First-principles data

potassium platinum oxide (K<sub>3</sub>PtO<sub>2</sub>) (space group P4<sub>2</sub>/mnm), (100) slab, t<sub>film</sub> = 9.4 Å by PBE -> surface energy σ 0.46 J/m2
CoNiGeSi (space group Pmm2) by PBEsol -> V/N 11.9 Å³/atom
B2 CaCd, (110) slab, t<sub>film</sub> = 8.0 Å by PBEsol -> average nearest-neighbour interatomic distance 3.214 Å, separation of the film's two opposite outermost atomic planes 5.393 Å, minimum distance between any two atoms 3.161 Å
Cd<sub>5</sub>S<sub>3</sub>SeTe (space group R3m), (11-20) slab, t<sub>film</sub> = 8.5 Å by HSE06 -> ionisation energy 6.15 eV
Cs<sub>2</sub>O<sub>6</sub>BrCl (space group Cm) by PBEsol -> electron effective mass m* 1.01 m_0
beta-quartz GeO<sub>2</sub> (space group P6<sub>2</sub>22) by WC -> E<sub>f</sub> -1.46 eV atom⁻¹ [measured: GeO2 (P3121): formation enthalpy = -550 kJ/mol (298 K, thermochemical tables)]
molybdenum telluride (MoTe<sub>2</sub>), ultrathin sheet by PBEsol -> CBM depth below vacuum 3.74 eV
cobalt hafnium silicide (Co<sub>2</sub>HfSi<sub>2</sub>) (space group I4/mmm), (100) slab, t<sub>film</sub> = 9.3 Å by PBE -> average nearest-neighbour interatomic distance 2.353 Å, separation of the film's two opposite outermost atomic planes 7.827 Å, minimum distance between any two atoms 2.211 Å
hafnium sulfide (HfS<sub>3</sub>) (space group P2<sub>1</sub>/m), ultrathin sheet, thickness 1 layer by optB86b-vdW -> ionisation energy 6.04 eV
Ga<sub>3</sub>AsSb<sub>2</sub> (space group P3m1), S<sub>Sb</sub> (site 2 of 2), site fraction 1/8 by PBEsol -> substitutional energy -0.20 eV
platinum palladium silicide (PtPdSi<sub>2</sub>) (space group Pmc2<sub>1</sub>), (110) slab, t<sub>film</sub> = 9.2 Å by revPBE -> calculated E<sub>gap</sub> 0.00 eV
Au-Al-Ga compound Au<sub>4</sub>Al<sub>5</sub>Ga<sub>3</sub> (space group P-43m) by r²SCAN -> E<sub>f</sub> -0.39 eV atom⁻¹
molybdenum tungsten sulfide (MoW<sub>3</sub>S<sub>12</sub>) (space group P4) by TPSS (remark: doubtful: it includes the strain energy of another functional's geometry) -> mixing energy relative to WS<sub>3</sub> and MoS<sub>3</sub> in the P4/ncc structure -0.057 meV atom⁻¹
In<sub>2</sub>SeS (space group P-3m1), V<sub>S</sub>[0], 32-atom simulation cell, with respect to the elemental phases by PBEsol+D3(BJ) (remark: doubtful: it includes the strain energy of another functional's geometry) -> defect formation energy 2.77 eV
strontium ruthenium niobium oxide (Sr<sub>2</sub>RuNbO<sub>6</sub>) (space group I4/m), V<sub>O</sub>[0] (4-fold site), 30-atom simulation cell by r²SCAN -> DOS within ~0.4 eV of E<sub>F</sub> 0.230 states/eV per atom, spin polarization near the Fermi level -87.97 %, total magnetic moment per cell 3 Bohr magnetons, maximum local spin moment 0.965 Bohr magnetons
GaAl<sub>3</sub>As<sub>2</sub>SbP (space group Pm) by PBEsol -> hardness (Vickers, empirical estimate) 5.786 GPa, longitudinal sound speed in the polycrystalline material 5.500 km/s, S-wave velocity of the polycrystalline material 3.103 km/s, Debye temperature from elastic wave velocities 358.1 K
chalcopyrite CdSnAs<sub>2</sub>, (110) slab, t<sub>film</sub> = 6.5 Å by PBE -> surface energy σ 0.47 J/m2
WSeTe (space group P6<sub>3</sub>mc), As<sub>Se</sub>, site fraction 1/8 by rVV10 -> calculated largest energy gap near the Fermi level 0.476 eV, calculated E<sub>LUMO</sub> − E<sub>HOMO</sub> 0.000 eV
titanium tin fluoride (TiSnF<sub>8</sub>) (space group Cmmm), ultrathin sheet, N = 2 layers by PBE+D3(BJ) -> cleavage energy E<sub>cl</sub> 0.29 J/m2
barium strontium fluoride (BaSrF<sub>4</sub>) (space group R-3m) by PBE -> elastic stiffness constant C<sub>33</sub> 95.14 GPa, elastic stiffness constant C<sub>44</sub> 28.94 GPa, Voigt-Reuss-Hill Poisson ratio ν<sub>VRH</sub> 0.307, longitudinal sound speed in the polycrystalline material 4.589 km/s, S-wave velocity of the polycrystalline material 2.422 km/s, Debye temperature from elastic wave velocities 303.6 K
gadolinium yttrium aluminum oxide (GdYAl<sub>2</sub>O<sub>6</sub>) (space group R32) by r2SCAN+rVV10 -> maximum local spin moment 6.757 Bohr magnetons
Mo<sub>4</sub>S<sub>5</sub>Te<sub>2</sub>Se (space group Pm) by PBE+D3(BJ) -> E<sub>f</sub> -0.77 eV atom⁻¹
Ge<sub>2</sub>SSe (space group Pmn2<sub>1</sub>), S<sub>Se</sub>[0], 32-atom supercell, +2.4% in-plane biaxial strain, (010)-oriented in the ordered crystal's frame, pure-element reservoirs by LDA (remark: doubtful: it includes the strain energy of another functional's geometry) -> defect formation energy -0.19 eV
magnesium cadmium telluride (MgCdTe<sub>2</sub>) (space group R3m), (11-20) slab, t<sub>film</sub> = 7.0 Å by HSE06@PBE -> ionisation energy 5.94 eV
Mo-Re compound Mo<sub>4</sub>Re (space group C2/m), (100) slab, t<sub>film</sub> = 6.4 Å by optB88-vdW (remark: doubtful: it includes the strain energy of another functional's geometry) -> surface energy σ 3.37 J/m2
B27-TiB, (001) slab, t<sub>film</sub> = 6.8 Å by PBE -> surface energy σ 3.08 J/m2
tungsten molybdenum silicide (W<sub>2</sub>Mo<sub>3</sub>Si<sub>3</sub>) (space group C2/c), Al<sub>Si</sub> (next to 4 Mo, 2 Si and 4 W), site fraction 1/12 by MACE-MPA-0 (machine-learned potential) -> substitutional energy 0.52 eV
sodium titanium tungsten oxide (NaTiWO<sub>4</sub>) (space group P3m1), ultrathin sheet, thickness 1 layer by LDA -> calculated E<sub>gap</sub> 0.00 eV
BaPtP (space group P213), Se substituting for P, 1 in 16 by LDA -> a 6.469 Å, ⟨d⟩ from the doped site to its 3 NNs 2.528 Å, volume change per atom 0.722 %
BN (space group P-6m2), C<sub>N</sub> (site 1 of 2), 5.56% C-doped by rVV10 -> total magnetic moment per cell 1 Bohr magnetons, maximum local spin moment 0.209 Bohr magnetons
MgZnF4 (space group I41md) by PET-MAD-S 1.6+D3(BJ) (machine-learned potential) -> B<sub>0</sub> 109 GPa
manganese selenide (MnSe<sub>2</sub>), film with its surfaces parallel to the (001) planes, thickness: approx. 9 Å by PBEsol (remark: not the ground state) -> DOS within ~0.2 eV of E<sub>F</sub> 0.617 states/eV per atom, spin polarization near the Fermi level -55.43 %, maximum local spin moment 2.974 Bohr magnetons